Q: What does PBE give for PdP2 in C2/c (biaxially strained by +1.5% in the (001) plane)?
A: The volume is 17.5 A^3/atom.

Task: estimate the PBE+D3(BJ) result for Ga4SeS3 in P3m1 (+1.2% biaxial strain in the (0001) plane).
Answer: strain perpendicular to the (0001) plane -0.659 %

Q: What does PBE give for Ni6BSi2 in P-62m (biaxially strained by +0.8% in the (10-10) plane)?
A: The volume is 10.4 A^3/atom.
As measured, unstrained Ni6BSi2 (P-62m) has a volume of 10.38 Å³/atom (diffraction).

Task: estimate the SCAN result for rock-salt NbC in Fm-3m.
Answer: volume 11.2 A^3/atom
As measured, it has a volume of 11.16 Å³/atom (diffraction).